{"formula": "Co3Pd", "sg": "R-3m, no. 166", "xc": "PET-OMat-S (machine-learned potential)", "lowest optical-branch frequency at the BZ center (negative for an imaginary mode) [1/cm]": 80.44}
{"formula": "CaSn2ZnO4", "sg": "I4mm, no. 107", "case": "(001) biaxial strain, ε = +2%", "xc": "PET-OMAD-S+D3(BJ) (machine-learned potential)", "average volume per atom [A^3/atom]": 16.6}
{"formula": "MnFe4Ni5", "sg": "P2/m, no. 10", "xc": "MEAM (force field)", "average volume per atom [A^3/atom]": 11.5}
{"formula": "wurtzite InN", "sg": "P63mc", "xc": "PET-MAD-S 1.6 (machine-learned potential)", "lowest optical-branch frequency at the BZ center (negative for an imaginary mode) [1/cm]": 87.64}
{"formula": "alpha-Ti", "sg": "P6_3/mmc, no. 194", "xc": "PET-OMat-S (machine-learned potential)", "average volume per atom [A^3/atom]": 17.3, "lab value": "volume = 17.64 Å³/atom (diffraction)"}
{"formula": "YTaO4", "sg": "P-4m2, no. 115", "xc": "DFT (PBE)", "computed energy gap [eV]": 2.45, "lab value": "YTaO4 (P2/c): optical gap = 5.1 eV (at an unstated temperature, from absorption and luminescence, on a powder)"}
{"formula": "Ni4HgGe", "sg": "P-6m2, no. 187", "xc": "PET-OMat-S (machine-learned potential)", "remark": "without LO-TO splitting", "highest Γ-point phonon frequency [1/cm]": 272}
{"formula": "WPt", "sg": "Pmma, no. 51", "case": "(100) biaxial strain, ε = -3%", "xc": "SCAN", "density of electronic states g(E) within roughly 0.2 eV on either side of the Fermi level [states/eV per atom]": 0.497, "average v_F [10⁵ m/s]": 4.922}
{"formula": "CoPd", "sg": "P-6m2, no. 187", "xc": "revTPSS", "average volume per atom [A^3/atom]": 12.8}
{"formula": "CdHgSSe", "sg": "R3m", "case": "+0.8% uniaxial strain along [0001]", "xc": "LAK", "computed E_g (direct) [eV]": 0.339}
{"formula": "LiRhIn2", "sg": "Fm-3m", "xc": "DFT (PBE)", "density [g/cc]": 8.109, "mean nearest-neighbour distance [angstrom]": 2.826, "cell length a [angstrom]": 6.527, "average of the 8 shortest interatomic distances from the In site [angstrom]": 2.826}
{"formula": "Ta5NbC6", "sg": "P-6", "xc": "rSCAN", "density of electronic states g(E) within roughly 0.4 eV on either side of the Fermi level [states/eV per atom]": 0.443}
{"formula": "Ni3Al4", "sg": "C2/m, no. 12", "case": "ε_[100] = -1.6%, uniaxial", "xc": "DFT (PBE)", "density of electronic states g(E) within roughly 0.2 eV on either side of the Fermi level [states/eV per atom]": 0.486}
{"formula": "GeSc4Te7", "sg": "P-3m1, no. 164", "case": "(0001) biaxial strain, ε = +1.6%", "xc": "vdW-DF-cx", "electron band mass [m_0]": 0.70}
{"formula": "Ba3ZrNb2O9", "sg": "P4/mmm, no. 123", "xc": "SevenNet-l3i5 (machine-learned potential)", "remark": "without LO-TO splitting", "highest Γ-point phonon frequency [1/cm]": 519}
{"formula": "InAlS3", "sg": "R3c", "case": "+1% biaxial strain in the (0001) plane", "xc": "PBE0@PBE", "computed E_g (direct) [eV]": 3.353}